Calculated properties

1. CuGa3As2Se2 [P-4m2]: r2SCAN D_calc 5.40 g/cm^3, energy relative to competing phases 9 meV atom⁻¹, atomization energy per atom 3.41 eV/atom
2. La3Ag4Sn4 [Immm]: r2SCAN bulk modulus B 72 GPa
3. NiTa2O6 [P4_2/mnm]: r2SCAN+rVV10 average volume per atom 11.2 Å3/atom [measured: volume 11.33 Å³/atom (diffraction)]
4. Eu4In2N [I4_1/amd], neutral missing N atom (VN), in the nitrogen-rich limit: r2SCAN ΔE_f 2.57 eV